Simulation summary

crystal; symmetry; system; measured; functional; remark; result
CoH6KZn; P312, no. 149; -; -; HSEsol; -; volume 10.5 Å³/atom
lithium oxide (Li2O); I4_1/amd, no. 141; -; Li2O (Fm-3m): volume = 8.19 Å³/atom (diffraction); DFT (r2SCAN); -; volume 9.0 Å³/atom
Cu3Fe2Ge; P6_3/mmc, no. 194; -; -; DFT (PBEsol); -; "density of states within about 0.4 eV of the Fermi level 0.626 states/eV per atom; spin polarisation near the Fermi level -47.24 %; largest spin moment on one atom 2.554 μB"
As4O7S; P-1, no. 2; at the lattice parameters of P4SO7; -; r2SCAN+D3(BJ); -; mean electron mass 1.12 m_e
Pd3Mg; I4/mmm; -; -; PBEsol+SOC; doubtful: the average over energy may be far from the value at the Fermi level itself, and can even change the other way; density of states within about 0.2 eV of the Fermi level 0.692 states/eV per atom
HgZn5; P-62m, no. 189; -; -; PET-OMat-S (machine-learned potential); -; lowest optical phonon at the zone centre (negative if imaginary) 55.65 cm⁻¹
Ga4La5; C2/m, no. 12; -; -; HISS; -; theoretical band gap 0.00 eV
BaNiTe2O8; R-3; -; -; DFT (PBEsol); -; "largest spin moment on one atom 1.468 μB; median energy of the optical transitions 3.772 eV"
HgLi2S3SeSi; Cm, no. 8; -; -; DFT (PBEsol); -; static permittivity 10.6
C10H5ClO3; P-1, no. 2; 6 GPa; C10H5ClO3 (P-1) at ambient pressure: volume = 11.05 Å³/atom (100 K, diffraction); r2SCAN+D3(BJ); -; volume 8.6 Å³/atom
AsPd2Rh2Sb; P4mm, no. 99; -; -; DFT (PBEsol); without LO-TO splitting; top optical phonon 272 cm-1
Co2Ir3RhRu4; C2, no. 5; -; -; optB88-vdW+SOC; -; "density of states within about 0.2 eV of the Fermi level 1.026 states/eV per atom; largest spin moment on one atom 0.414 μB; largest orbital moment on one atom, in size 0.017 μB"
As4HgMgSi2; Fmm2, no. 42; -; -; hybrid DFT (HSE06); doubtful: it includes the strain energy of another functional's geometry; energy relative to the I-4 order 94.68 meV/atom
Ba2Sr2Se3Te; I4/mmm; at 8 GPa; -; B1WC; -; theoretical band gap 2.22 eV
Al9CuRh5; R3, no. 146; 6 GPa; -; DFT (PBEsol); -; density of states within about 0.4 eV of the Fermi level 0.420 states/eV per atom
Ca2MgSi2S7; P-421m; -; -; DFT (r2SCAN); -; volume 23.5 Å³/atom
AlAsGa4N6; R3, no. 146; -; -; DFT-LDA; -; theoretical band gap 0.75 eV
VTaSiC3; P3m1; +1% uniaxial strain along [1-100]; -; LAK; -; density of states within about 0.2 eV of the Fermi level 0.411 states/eV per atom
RuInO4; P21/c; +1.5% biaxial strain in the (001) plane; -; DFT (r2SCAN); -; "lattice constant a 5.770 Å; lattice constant b 4.829 Å; lattice constant c 5.550 Å; density 6.444 g/cm³; mean distance to the nearest neighbour 1.972 Å; shortest distance from O to its first shell of neighbours 1.924 Å"
Co5Cr; P-62m, no. 189; -; -; PET-OMat-S (machine-learned potential); -; volume 10.8 Å³/atom
Pb3SSe2; P-3m1, no. 164; (0001) biaxial strain, ε = +1.5%; -; DFT (r2SCAN); -; volume 28.9 Å³/atom
CuSnSb2; I-42d; +0.75% biaxial strain in the (001) plane; -; DFT (PBEsol); -; "density of states within about 0.2 eV of the Fermi level 0.505 states/eV per atom; energy relative to the unstrained cell 0.293 meV/atom; mean in-plane stress, positive in tension 0.269 GPa"
MgMnMo2O8; P2, no. 3; (010) biaxial strain, ε = +1%; -; DFT (r2SCAN); -; net moment 0.42 μB/atom
AsLa2N; P4/mmm, no. 123; -; -; MACE-MPA-0+D3(BJ) (machine-learned potential); -; volume 23.7 Å³/atom